With rVV10, we obtain for monoclinic C<sub>28</sub>H<sub>14</sub>O<sub>6</sub> in P2<sub>1</sub>/c (P = 8 GPa) (remark: doubtful: the cell isn't fully relaxed) a cell volume per atom of 7.7 Å3/atom. Experiment gives C28H14O6 (P21/c) at ambient pressure a volume of 10.24 Å³/atom (diffraction). Calculations on rhombohedral Hf<sub>2</sub>Nb<sub>2</sub>WC<sub>5</sub> in R3m (ordering with R3m symmetry, 10% of pairs unlike) with r2SCAN yield a cell volume per atom of 11.5 Å3/atom. Calculations on Cu12Ga3Ge in Fmm2 with PBEsol yield a cell volume per atom of 12.1 Å3/atom. With r2SCAN+D3(BJ), we obtain for triclinic C<sub>8</sub>H<sub>5</sub>ClN<sub>4</sub> in P-1 (+1% (001) biaxial strain) a cell volume per atom of 11.2 Å3/atom. Experiment gives unstrained C8H5ClN4 (P-1) a volume of 11.48 Å³/atom (187 K, diffraction). With r2SCAN, we obtain for tetragonal ZrPd<sub>5</sub>Ga in P4/mmm (uniaxial [001] strain of +2%) a cell volume per atom of 16.2 Å3/atom. With rev-vdW-DF2, we obtain for orthorhombic silicon disulfide (uniaxial [001] strain of +2%) (remark: doubtful: it relaxed to a cell whose proportions differ from the given one's by over 8%) a cell volume per atom of 24.5 Å3/atom. Experimentally, unstrained SiS2 (Ibam) has a volume of 24.65 Å³/atom (diffraction). With PBEsol, we obtain for orthorhombic cadmium ferrite in Imma a cell volume per atom of 11.3 Å3/atom. With PBEsol, we obtain for Ir3Fe in Cmcm a cell volume per atom of 13.4 Å3/atom. With HSE06+D3, we obtain for monoclinic Be<sub>2</sub>F<sub>3</sub>I in Cm a cell volume per atom of 20.2 Å3/atom. Calculations on orthorhombic GeBrF<sub>3</sub> in Cmc2<sub>1</sub> (P = 3 GPa) with r2SCAN+rVV10 yield a cell volume per atom of 16.5 Å3/atom. With vdW-DF-C09, we obtain for monoclinic AgZn<sub>2</sub>GaSe<sub>4</sub> in Pm a cell volume per atom of 24.3 Å3/atom. With GFN1-xTB (tight binding), we obtain for trigonal CSi<sub>5</sub> in P3m1 a cell volume per atom of 18.2 Å3/atom. With r2SCAN+D4, we obtain for tetragonal sodium hydrosulfide in P4/nmm a cell volume per atom of 18.9 Å3/atom. Calculations on rhombohedral Mg<sub>2</sub>InSbO<sub>6</sub> in R3 (uniaxial [0001] strain of +1%) with r2SCAN yield a cell volume per atom of 11.3 Å3/atom. With PET-OMat-S (machine-learned potential), we obtain for NbS in P-6m2 a cell volume per atom of 15.8 Å3/atom. Experimentally, it has a volume of 15.55 Å³/atom (diffraction). Calculations on monoclinic Y<sub>4</sub>CoCuPd in P2/m with GAM yield a cell volume per atom of 23.5 Å3/atom. Calculations on Ta2IrCo3Ni2 in Cmmm with MACE-MPA-0 (machine-learned potential) yield a cell volume per atom of 12.8 Å3/atom. Calculations on Ge3Si4C3 in R3m (at 4.5 GPa) with r2SCAN yield a cell volume per atom of 14.5 Å3/atom. Calculations on TaNb3As2P2 in Cm (+0.75% biaxial strain in the (001) plane) with PBEsol yield a cell volume per atom of 16.4 Å3/atom. Calculations on trigonal Cu<sub>2</sub>Ag<sub>7</sub> in P-31m with EAM (force field) yield a cell volume per atom of 16.0 Å3/atom. With HSE06, we obtain for wurtzite-stannite Cu<sub>2</sub>CdSiS<sub>4</sub> (-0.75% (010) biaxial strain) a cell volume per atom of 19.3 Å3/atom. As measured, unstrained Cu2CdSiS4 (Pmn21) has a volume of 19.24 Å³/atom (diffraction). With SevenNet-0 (machine-learned potential), we obtain for Rh5PtNi4 in P3m1 (-1.2% uniaxial strain along [0001]) a cell volume per atom of 13.3 Å3/atom. Calculations on CO2 in C2/c (at 3 GPa) with r2SCAN+D3(BJ) yield a cell volume per atom of 12.4 Å3/atom. Experimentally, CO2 (Pa-3) at ambient pressure has a volume of 14.82 Å³/atom (150 K, diffraction). Calculations on orthorhombic YGa in Cmcm with MACE-MPA-0 (machine-learned potential) yield a cell volume per atom of 24.1 Å3/atom. As measured, it has a volume of 23.79 Å³/atom (diffraction). Calculations on rhombohedral Ge<sub>2</sub>Bi<sub>2</sub>S<sub>2</sub>Te<sub>3</sub> in R3m with r2SCAN+rVV10 yield a cell volume per atom of 28.3 Å3/atom. With HSE06+D3, we obtain for rhombohedral HfSnPtSe<sub>6</sub> in R3 (P = 4 GPa) a cell volume per atom of 22.3 Å3/atom. With PBEsol, we obtain for CaCuAsF in P4/nmm (+1% uniaxial strain along [100]) a cell volume per atom of 16.0 Å3/atom. With PET-OMat-S (machine-learned potential), we obtain for Pb3O4 in P42/mbc a cell volume per atom of 19.7 Å3/atom. Experimentally, it has a volume of 18.20 Å³/atom (293 K, diffraction). Calculations on monoclinic WMoRuCo<sub>5</sub> in C2 (uniaxial [010] strain of -1.6%) with PET-OMat-S (machine-learned potential) yield a cell volume per atom of 11.9 Å3/atom. Calculations on tetragonal CoAuAgIn in I-4m2 (P = 6 GPa) with PET-OMat-S (machine-learned potential) yield a cell volume per atom of 16.1 Å3/atom. With PET-MAD-S 1.6+D3(BJ) (machine-learned potential), we obtain for trigonal Zn<sub>2</sub>Sc<sub>2</sub>S<sub>2</sub>Se<sub>3</sub> in P-3m1 a cell volume per atom of 23.1 Å3/atom. With PBEsol, we obtain for orthorhombic Mg<sub>3</sub>HfTi<sub>2</sub>Ag<sub>6</sub> in Cmmm (uniaxial [100] strain of -2%) a cell volume per atom of 17.4 Å3/atom.